Simulation summary

Task: estimate the PBEsol result for LaZr2Ir2 (I4/mmm).
Answer: volume 22.2 Å³/atom

Q: What does PET-MAD-S 1.6 (machine-learned potential) give for LuCaLiF₆ (P3)?
A: The volume is 11.1 Å³/atom.

Task: estimate the r²SCAN+SOC result for Sn₂PdSr (Cmcm).
Answer: volume 26.3 Å³/atom

Task: estimate the rVV10 result for C₁₁H₂₀N₂Se₃ (P1).
Answer: volume 10.4 Å³/atom

Task: estimate the rVV10 result for Hf₃Te₂ (I4/mmm) ((001)-plane biaxial strain: +1.2%).
Answer: volume 26.0 Å³/atom

Task: estimate the r2SCAN result for ordered GeS₀.₂₅Se₀.₇₅ (Cmmm).
Answer: volume 21.5 Å³/atom

Task: estimate the BLYP result for RhIn2 (I4/mcm).
Answer: volume 22.4 Å³/atom

Q: What does r2SCAN give for As₂SeO₆ (Ccce) (remark: doubtful: it relaxed to a cell whose proportions differ from the given one's by over 8%)?
A: The volume is 12.5 Å³/atom.

Task: estimate the PET-MAD-S 1.6 (machine-learned potential) result for IrTa₂ (I4/mmm) (uniaxial strain ∥ [001]: +2%).
Answer: volume 17.0 Å³/atom

Task: estimate the MACE-MPA-0 (machine-learned potential) result for hexagonal delafossite CuScO₂ (uniaxial strain ∥ [0001]: +1.5%).
Answer: volume 13.1 Å³/atom
When unstrained CuScO2 (P63/mmc) is measured, the volume is 12.78 Å³/atom (200 K, diffraction).

Task: estimate the rVV10 result for C₃₄H₂₆ (P1̄).
Answer: volume 9.4 Å³/atom
Experiment gives C34H26 (P-1) a volume of 10.18 Å³/atom (293 K, diffraction).

Task: estimate the PBEsol result for Cd₂Ag₃CuGe₂S₂Te₆ (P1) (pressure: 2 GPa).
Answer: volume 26.6 Å³/atom

Task: estimate the MACE-MPA-0+D3(BJ) (machine-learned potential) result for C₄F₆ (R3̄m) (remark: doubtful: it relaxed to a cell whose proportions differ from the given one's by over 8%).
Answer: volume 18.9 Å³/atom

Task: estimate the r²SCAN-L result for Pd₃V (Pm3̄m) ((001)-plane biaxial strain: -1%).
Answer: volume 14.7 Å³/atom
In experiments on unstrained Pd3V (I4/mmm), the volume is 14.34 Å³/atom (diffraction).

Q: What does BEEF-vdW give for Ge₄SnSTe₄ (R3̄m) (pressure: 0.5 GPa)?
A: The volume is 27.4 Å³/atom.

Task: estimate the LDA result for InLuS₃ (Cmc2₁).
Answer: volume 23.5 Å³/atom